First-principles data

Within r2SCAN+D4, VNaSi2O6 pyroxene is found to have a cell volume per atom of 10.6 Å³ per atom. When VNaSi2O6 (C2/c) is measured, the volume is 10.67 Å³/atom (296 K, diffraction).
orthorhombic Th2Cu3K3S7 [Cmcm] was studied in r2SCAN-L, where its unit cell dimension a equals 4.055 Å, its b-axis lattice constant equals 14.123 Å and its c equals 24.653 Å.
orthorhombic BaV2O8Se [Pnma] was studied in PBE0, where its unit cell dimension a equals 14.186 Å, its b-axis lattice constant equals 5.346 Å and its c equals 9.135 Å. In experiments on it, a = 13.929, b = 5.379, c = 8.985 Å (296 K, diffraction, on the paper's own axes).
chalcopyrite cadmium tin phosphide was studied in vdW-DF2, where its unit cell dimension a equals 6.146 Å and its c equals 12.024 Å. When it is measured, a = 5.9, c = 11.513 Å (X-ray diffraction).
trigonal Zn2CaP2 [P-3m1] was studied in SCAN, where its formation energy per atom equals -0.81 eV per atom.
orthorhombic chromium(III) oxychloride (CrOCl) [Pmmn] was studied in PBEsol, where its rigidity modulus μ of the isotropic aggregate equals 17.9 GPa, its E_iso equals 43.7 GPa, its effective isotropic Poisson ratio equals 0.219, its stiffness matrix element C11 equals 130 GPa, its stiffness matrix element C12 equals 20.5 GPa and its stiffness matrix element C13 equals 2.1 GPa.
Within LDA, orthorhombic FeBiBa2S5 [Pnma] is found to have a longitudinal wave velocity v_l of 3.70 km s⁻¹, a shear sound velocity of 2.08 km s⁻¹ and a Debye temperature θ_D of 235 K.
monoclinic Ga2BaGe2O8 [P21/c] was studied in PBE0, where its cell volume per atom equals 15.9 Å³ per atom. In the lab, it shows a volume of 15.61 Å³/atom (diffraction).
tetragonal SnGa4Ba4Se12 [P-421c] was studied in rev-vdW-DF2, where its theoretical band-gap energy equals 1.27 eV. When it is measured, the band gap is 2.16 eV (tetragonal).
trigonal Nb4Sr5O15 [P-3c1] was studied in r2SCAN, where its cohesive energy E_coh equals 6.44 eV per atom.
rock-salt CsF [Fm-3m] (on the r2SCAN structure) was studied in r2SCAN with independent particles and HSE06's gap, where absorption reaches 1 per μm (remark: by direct transitions alone, 0.56 eV above the indirect gap), where its theoretical optical energy gap equals 7.82 eV. As measured, CsF (Fm-3m) has a band gap of 9.8 eV (NaCl structure).
Within HSE06+D3, ZrSi2 [Cmcm] (remark: perhaps far from converged in the k-mesh) is found to have a stiffness matrix element C33 of 340 GPa, a stiffness matrix element C44 of 135 GPa and a stiffness matrix element C66 of 139 GPa.